Simulation summary

DFT-r2SCAN run on FeSb3 skutterudite, lattice fixed to that of RhSb3 finished: net magnetization = 0.25 Bohr magnetons per atom
DFT-PBE run on La2PtAlSn2 in Imm2, #44 finished: mean atomic volume = 26.9 Å3/atom
PBE+D3(BJ) run on SnO in Pmn21, #31, uniaxial [001] strain of +1% finished: mean atomic volume = 18.8 Å3/atom; vs experimental value: unstrained SnO (P4/nmm): volume 17.46 Å³/atom (diffraction)
DFT-r2SCAN run on Mn3Co3Sn2 in Amm2, #38, -1% equibiaxial strain in (001) finished: average DOS within approximately ±0.2 eV of the Fermi level = 0.546 states/eV per atom, spin polarization around the Fermi energy = -33.10 %, largest local magnetic moment (spin contribution) = 3.630 μB
DFT-PBE run on TaWS4, free-standing 2D crystal, biaxial in-plane strain ε = +2.4% (remark: without LO-TO splitting) finished: top zone-centre optical mode = 384 cm⁻¹
PBE+D3(BJ) run on HfSnP2I2 in Pm, #6, -3% equibiaxial strain in (100) finished: longest P bond length in the first coordination shell = 2.621 Å, ε⊥ (normal to the (100) plane) = 2.750 %
DFT-PBEsol run on Cd3ZnSe4 in P-43m finished: polycrystalline Poisson's ratio ν (Hill average) = 0.353, longitudinal acoustic velocity (polycrystalline average) = 3.771 km s⁻¹, shear sound speed (polycrystalline) = 1.797 km s⁻¹, θD^el = 201.4 K
DFT-PBEsol run on YSc4N5 in C2/m, #12 finished: polycrystalline shear modulus in the Voigt-Reuss-Hill approximation = 151.9 GPa, Hill-averaged Young's modulus = 363.5 GPa, polycrystalline Poisson's ratio ν (Hill average) = 0.197, longitudinal acoustic velocity (polycrystalline average) = 9.181 km s⁻¹, shear sound speed (polycrystalline) = 5.643 km s⁻¹, θD^el = 814.5 K
HSE06+D3(BJ) run on LaScAl2O6 in I-42m, #121, under 1.5 GPa pressure finished: computed energy gap = 4.66 eV
DFT-PBEsol run on TiMoSi4 in Amm2, +2.4% biaxial strain in the (100) plane finished: mean atomic volume = 14.2 Å3/atom
DFT-PBE run on ZrNbC2 in R-3m, -0.75% uniaxial strain along [0001] finished: electronic DOS g(EF) = 0.325 states/eV per atom, average Fermi velocity = 6.737 10⁵ m/s, strain-induced change in total energy = 0.969 meV atom⁻¹, σ (uniaxial, tension positive) = -3.170 GPa
DFT-PBE run on Ti in P6/mmm, #191, uniaxial [11-20] strain of -0.5% finished: average DOS within approximately ±0.2 eV of the Fermi level = 0.979 states/eV per atom, average Fermi velocity = 2.217 10⁵ m/s, strain-induced change in total energy = 0.223 meV atom⁻¹, σ (uniaxial, tension positive) = -0.795 GPa
PET-OMAD-S (machine-learned potential) run on Ge4C in C2/m, #12 finished: mean atomic volume = 17.8 Å3/atom
SevenNet-l3i5 (machine-learned potential) run on Zn2Mn2SeTe3 in P3m1 finished: E_f = -0.19 eV per atom
DFT-PBEsol run on In5PAs4 in I-4, #82, +1% equibiaxial strain in (001) finished: min. optical phonon freq. at Γ (imag. as negative) = 58.95 cm⁻¹
PET-OMAD-S (machine-learned potential) run on Hg2SeTe in P-4m2 finished: elastic stiffness coefficient c44 = 16.86 GPa, polycrystalline Poisson's ratio ν (Hill average) = 0.373, longitudinal acoustic velocity (polycrystalline average) = 2.785 km s⁻¹, shear sound speed (polycrystalline) = 1.251 km s⁻¹, θD^el = 132.8 K